Computed values

monoclinic Ag2Cu3 (C2/m) (in the Pd2Cu3 lattice) was studied in DFT (PBEsol), where its electronic density of states near the Fermi level (within about 0.2 eV) equals 0.278 states/eV per atom, its unscreened plasma energy averaged over polarisation directions equals 9.033 eV and its ⟨ρλ⟩ (orientational average) equals 7.299 10⁻¹⁶ Ω m².
tetragonal NbPt (P4/mmm) was studied in HSE06 hybrid DFT, where its electronic density of states near the Fermi level (within about 0.2 eV) equals 0.427 states/eV per atom, its ⟨vF⟩ equals 7.562 10⁵ m/s, its GH equals 135.3 GPa, its Hill-averaged Young's modulus equals 345.1 GPa, its single-crystal elastic constant C11 equals 504.3 GPa and its single-crystal elastic constant C12 equals 83.14 GPa.
hexagonal Rh3Sn (P6_3/mmc) was studied in HSEsol, where its electronic density of states near the Fermi level (within about 0.2 eV) equals 0.505 states/eV per atom.
In2Ga2N3Sb (R3m) (at 16 GPa) was studied in HSE06 hybrid DFT (remark: doubtful), where its electronic density of states near the Fermi level (within about 0.2 eV) equals 0.079 states/eV per atom.
tetragonal ordered TaVW0.5Mo0.5 (P4mm) was studied in PBEsol+SOC, where its electronic density of states near the Fermi level (within about 0.2 eV) equals 1.061 states/eV per atom.
Within DFT (PBEsol), rhombohedral BaRuPb2O6 (R-3) is found to have an electronic density of states near the Fermi level (within about 0.2 eV) of 0.401 states/eV per atom, a DOS spin polarization near EF of 28.00 %, a GH of 20.34 GPa, a Hill-averaged Young's modulus of 56.07 GPa, a single-crystal elastic constant C11 of 116.5 GPa and a single-crystal elastic constant C12 of 79.52 GPa.
Within optB86b-vdW, trigonal NbMoSeTe3 (P3m1) is found to have an electronic density of states near the Fermi level (within about 0.2 eV) of 0.629 states/eV per atom.
Within vdW-DF2, LaMn2Sb2 (P-3m1) is found to have an electronic density of states near the Fermi level (within about 0.2 eV) of 0.737 states/eV per atom and a highest spin magnetic moment among all atomic sites of 3.702 Bohr magnetons.
rhombohedral Ti2W3 (R-3m) (+3% biaxial strain in (0001), no Poisson relaxation) was studied in HSE06 hybrid DFT, where its electronic density of states near the Fermi level (within about 0.2 eV) equals 0.864 states/eV per atom, its E(ε) − E(0) equals 43.40 meV/atom and its mean biaxial stress (tension positive) equals 13.62 GPa.
trigonal Mg2Pd3Sb (P-3m1) was studied in r2SCAN meta-GGA, where its electronic density of states near the Fermi level (within about 0.2 eV) equals 0.348 states/eV per atom, its unscreened plasma energy averaged over polarisation directions equals 5.899 eV, its bare in-plane plasma frequency ωp,ab equals 5.912 eV, its intraband plasma frequency ωp (E ∥ c) equals 5.872 eV, its ⟨ρλ⟩ (orientational average) equals 11.94 10⁻¹⁶ Ω m² and its bulk resistivity × MFP, basal plane equals 11.45 10⁻¹⁶ Ω m².
hexagonal SrZn3Ag2 (P6/mmm) was studied in HSE06 hybrid DFT, where its electronic density of states near the Fermi level (within about 0.2 eV) equals 0.400 states/eV per atom.
Within DFT (PBEsol), trigonal Hf2W3CN4 (P3m1) is found to have an electronic density of states near the Fermi level (within about 0.2 eV) of 0.346 states/eV per atom, a GH of 213.2 GPa, a Hill-averaged Young's modulus of 528.1 GPa, a single-crystal elastic constant C11 of 621.1 GPa, a single-crystal elastic constant C12 of 187.0 GPa and a single-crystal elastic constant C13 of 170.6 GPa.
Mg6In2N (Fm-3m) was studied in HSE06 hybrid DFT, where its electronic density of states near the Fermi level (within about 0.2 eV) equals 0.397 states/eV per atom.
Within HSE06 hybrid DFT, CuAu-type NiPt is found to have an electronic density of states near the Fermi level (within about 0.2 eV) of 0.350 states/eV per atom, a DOS spin polarization near EF of -36.82 % and a highest spin magnetic moment among all atomic sites of 1.325 Bohr magnetons. When Ni0.5Pt0.5 (alloy, Fm-3m) is measured, the ordered moment is 0.28 μB (for Ni, magnetic diffuse neutron scattering).
orthorhombic ordered YFe2Si1.5Ge0.5 (Amm2) ((001)-plane biaxial strain: -2.4%) was studied in SCAN, where its electronic density of states near the Fermi level (within about 0.2 eV) equals 0.969 states/eV per atom.
Within DFT-LDA, orthorhombic Ag4Cu (Immm) is found to have an electronic density of states near the Fermi level (within about 0.2 eV) of 0.260 states/eV per atom.